Computed values

NbFeTe4 (#6) (+1.5% biaxial strain in the (001) plane) was studied in rev-vdW-DF2, where its longest Fe bond length in the first coordination shell equals 3.129 Å and its lattice strain perpendicular to the (001) planes equals -1.482 %. AlGaTe3 (#8) was studied in PBEsol+D3 (remark: doubtful: it includes the strain energy of another functional's geometry), where its formation energy from the elements equals -0.3 eV/atom. In experiments on Co2B (I4/mcm), the volume is 8.85 Å³/atom (diffraction). Within GGA-PBEsol, Co2B (I4/mcm) is found to have an atomic volume of 8 Å³ per atom. VTiHfN3 (#156) was studied in WC, where its average DOS within approximately ±0.4 eV of the Fermi level equals 0.525 states/eV per atom. AlTaTi2C2 (#194) (-1.2% biaxial strain in the (0001) plane) was studied in GGA-PBEsol, where its atomic volume equals 13 Å³ per atom. When unstrained ZnSiP2 (I-42d) is measured, the hole mass is 0.4 m_e (300 K, Hall effect). ZnSiP2 (#122) (on the lattice of ZnGeP2) was studied in GGA-PBE, where its harmonic average of the effective mass of holes over crystal directions equals 0.259 mₑ, its arithmetic mean of the Voigt and Reuss shear moduli equals 50.89 GPa, its Hill-averaged Young's modulus equals 120.7 GPa, its C11 equals 112.4 GPa and its C12 equals 38.60 GPa. Ga2Ce (#191) was studied in PET-OMat-S (machine-learned potential), where its atomic volume equals 22 Å³ per atom. Within PET-OMat-S (machine-learned potential), KMoAsCl2 (P-6m2) is found to have a lowest zone-center optical phonon frequency (negative if imaginary) of 75.22 1/cm.